First-principles data

Crystal	Space group	Case	Functional	Remark	Result	observed
Tb6Ni2Ga	No. 71	-	PBE	-	average volume per atom 24.8 Å3/atom	-
ordered Y5Ge1.5Si1.5	No. 189	uniaxially strained by -2.25% along [0001]	PBE	doubtful: the average over energy may be far from the value at the Fermi level itself, and can even change the other way	near-Fermi-level density of states (DOS, window half-width ≈ 0.4 eV) 0.666 states/eV per atom	-
HfMoTiN3	P3m1	-	PET-OMat-S (machine-learned potential)	-	ΔEf -1.25 eV/atom	-
K3SbTe4	No. 161	uniaxially strained by -1.6% along [11-20]	MACE-MPA-0 (machine-learned potential)	doubtful	average volume per atom 41.6 Å3/atom	-
Mn6PtNi5	No. 10	-2.4% isotropic strain within the (010) plane	PBE	-	near-Fermi-level density of states (DOS, window half-width ≈ 0.4 eV) 0.692 states/eV per atom; spin polarization ratio near the Fermi energy -36.32 %; highest spin moment of any atom 3.613 μB; strain energy per atom 3.713 meV atom⁻¹; average in-plane stress (tensile positive) -1.598 GPa	-
potassium hexafluorocobaltate(III)	No. 225	-	PBEsol	-	average volume per atom 16.6 Å3/atom	-
HgZnS2	P3m1	+1% biaxial strain in the (10-10) plane	PBE+D3(BJ)	without LO-TO splitting	top zone-centre optical mode 324 cm^-1	-
Ti2CO	No. 166	fixed Hf2CO cell	PBE	-	near-Fermi-level density of states (DOS, window half-width ≈ 0.2 eV) 0.522 states/eV per atom; Fermi velocity averaged over the Fermi surface 3.092 10⁵ m/s	-
ordered NbAs0.5P0.5	No. 8	uniaxially strained by +2% along [001]	LDA	-	average volume per atom 16.3 Å3/atom	-
NiHI	P63/mmc	-	LDA	doubtful	near-Fermi-level density of states (DOS, window half-width ≈ 0.2 eV) 0.504 states/eV per atom	-
Heusler ZnCo2Ge	-	-	MACE-MPA-0 (machine-learned potential)	-	ΔEf -0.14 eV/atom	-
CuAu-ordered GaAs0.5Sb0.5	No. 115	+2.4% equibiaxial strain in (001), other strain components zero	PBEsol	without LO-TO splitting	top zone-centre optical mode 227 cm^-1	-
NaInS2	No. 166	-	PET-OMat-S+D3(BJ) (machine-learned potential)	-	average volume per atom 20.5 Å3/atom	volume 20.76 Å³/atom (diffraction)
Hf3InN4	No. 221	-	PBE	-	ν_VRH 0.290; vL (polycrystal) 5.532 km/s; polycrystalline transverse sound velocity 3.010 km/s; Debye temperature from elastic wave velocities 433.8 K	-
Sr2TeSeO6	No. 6	-	SevenNet-l3i5 (machine-learned potential)	without LO-TO splitting	top zone-centre optical mode 751 cm^-1	-
SC16 copper(I) bromide	-	-	PBEsol	doubtful: the gap is so narrow that the bands may be crossed or inverted	calculated direct band gap 0.121 eV	CuBr (F-43m): band gap 2.94 eV (298 K)
LiSrLaTi3O9	No. 156	-	SevenNet-0 (machine-learned potential)	-	average volume per atom 12.1 Å3/atom	-
NaMg14V	No. 187	+0.8% isotropic strain within the (0001) plane	MACE-MPA-0 (machine-learned potential)	-	strain energy per atom 0.662 meV atom⁻¹; average in-plane stress (tensile positive) 0.571 GPa	-
TaWN2	No. 187	-2.25% equibiaxial strain in (10-10), other strain components zero	PET-MAD-S 1.6 (machine-learned potential)	-	strain energy per atom 24.99 meV atom⁻¹; average in-plane stress (tensile positive) -18.05 GPa	-
RuGe	No. 221	-	LDA	-	average volume per atom 13.2 Å3/atom	-
InGaPBi	No. 8	-	PBEsol	-	average volume per atom 28.1 Å3/atom	-
Cs6OCl4	No. 167	-1% isotropic strain within the (0001) plane	MACE-MPA-0 (machine-learned potential)	-	average volume per atom 40.2 Å3/atom	unstrained Cs6OCl4 (R-3c): volume 38.18 Å³/atom (diffraction)
NbWMo2	No. 35	uniaxially strained by +1.5% along [100]	PET-OMat-S (machine-learned potential)	-	strain energy per atom 3.582 meV atom⁻¹; applied uniaxial stress (σ > 0 for tension) 4.622 GPa	-
ordered Ga0.2Al0.8P0.8As0.2	No. 160	pressurized to 2 GPa	PBEsol	-	calculated bandgap energy 1.22 eV	-